DFT results

crystal; space group; method; volume [Å³ per atom]; experiment
Ti5B2Bi; I4/mcm; r2SCAN; 15.2; -
nickel monoaluminide (NiAl); R-3; r2SCAN; 11.9; NiAl (Pm-3m): volume 11.96 Å³/atom (diffraction)